compound & space group & method & remark & volume [Å3/atom] & expt. \\
\hline
B2 TaMo & - & MACE-MPA-0 (machine-learned potential) & - & 16.9 & - \\
antifluorite magnesium silicide & - & PET-OMAD-S (machine-learned potential) & - & 21.1 & volume 21.22 Å³/atom (diffraction) \\
C15 LaNi2 & Fd-3m & LDA & - & 15.3 & volume 16.56 Å³/atom (diffraction) \\
NbCu2Ir & P4/mmm, tetragonal & PET-MAD-S 1.6 (machine-learned potential) & - & 14.1 & - \\
Ta2TiB6 & R-3m, rhombohedral & GGA-PBEsol & - & 8.8 & - \\
TiNi2Al & Fm-3m, cubic & RPBE & - & 13.0 & - \\
KAu2 & P6/mmm, hexagonal & r²SCAN & - & 27.9 & KAu2 (P63/mmc): volume 22.34 Å³/atom (diffraction) \\
InVNAs & R3m & GGA-PBEsol & doubtful & 16.6 & - \\